DFT results

trigonal Hf₃TiS₄Se₄ (space group P3m1) by PET-MAD-S 1.6+D3(BJ) (machine-learned potential) => cell volume per atom 22.8 A^3/atom
VCo2Ge (space group Fm-3m) by PBEsol => cell volume per atom 11.6 A^3/atom
tetragonal Ge₂Mg₂SeTe₃ (space group P4/mmm) by PET-OMat-S (machine-learned potential) => cell volume per atom 25.7 A^3/atom
CuGaSe2 (space group P4/mmm), +3% uniaxial strain along [001] by PBEsol => cell volume per atom 18.0 A^3/atom; vs expt.: unstrained CuGaSe2 (I-42d): volume 21.76 Å³/atom (293 K, diffraction)
hexagonal Li₂AuNbO₄ (lithium gold niobium oxide) (space group P6̄m2) by MACE-MPA-0 (machine-learned potential) => cell volume per atom 14.5 A^3/atom
tetragonal intermetallic Fe₅Co₂PdNi₂ (space group P4/mmm), under an applied pressure of 6 GPa by EAM (force field) => cell volume per atom 11.4 A^3/atom
Al2O3 (space group Pna21) by PET-MAD-S 1.6 (machine-learned potential) => cell volume per atom 9.0 A^3/atom; vs expt.: volume 8.97 Å³/atom (diffraction)
orthorhombic Ga₂AlAs₃ (gallium aluminum arsenide) (space group Imm2), uniaxial strain ∥ [010]: +0.8% by PBE => cell volume per atom 23.8 A^3/atom
Ga6P5As (space group P3m1), +2% biaxial strain in the (0001) plane by PBE => cell volume per atom 22.1 A^3/atom
tetragonal ZrNbN₂ (zirconium niobium nitride) (space group P4/mmm), uniaxial strain ∥ [110]: -2% by PBE => cell volume per atom 11.3 A^3/atom
ZrN (space group P63/mmc), -4.5% biaxial strain in the (0001) plane by PET-OMat-S (machine-learned potential) => cell volume per atom 11.4 A^3/atom; vs expt.: unstrained ZrN (Fm-3m): volume 11.99 Å³/atom (diffraction)
tetragonal AgLiMnS₂ (silver lithium manganese sulfide) (space group I4̄m2) by SevenNet-0 (machine-learned potential) (remark: not the ground state) => cell volume per atom 18.3 A^3/atom